First-principles data

compound  space group  system  theory  cell volume per atom [Å³ per atom]  expt.
tetragonal LuIn  P4/mmm  -  PBEsol  23.8  -
hexagonal Mg4Cu2SnGe  P-6m2  -  PBEsol  18.4  -
rhombohedral Ga2O3  R3m  under biaxial strain of -1.5% in the (0001) plane  optB88-vdW  10.5  unstrained Ga2O3 (C2/m): volume = 10.44 Å³/atom (273 K, diffraction)
CdAl2S4  P-42m  -  r²SCAN  22.6  CdAl2S4 (I-4): volume = 22.82 Å³/atom (diffraction)
tetragonal ZnTl2SiP4  I-42m  -  r²SCAN  22.9  -
orthorhombic Ru4NiPdAl4  Amm2  -0.5% uniaxial strain parallel to [001]  MACE-MPA-0 (machine-learned potential)  13.5  -
tetragonal Rh4Cu  I4/m  -  PET-OMat-S (machine-learned potential)  13.7  -
monoclinic In3AlSb4  Pm  -  PBEsol  33.1  -
RbK2NaBr4  P2/m  -  TM  34.0  -
orthorhombic TaHfV2N4  Pmm2  -  r²SCAN+SOC  10.0  -
NiAs-type MgO  P63/mmc  -  PBEsol  9.6  MgO (Fm-3m): volume = 9.34 Å³/atom (296 K, diffraction)
cubic AlAs  -  under biaxial strain of +2% in the (111) plane  PBEsol+D4  23.1  unstrained AlAs (F-43m): volume = 22.67 Å³/atom (diffraction)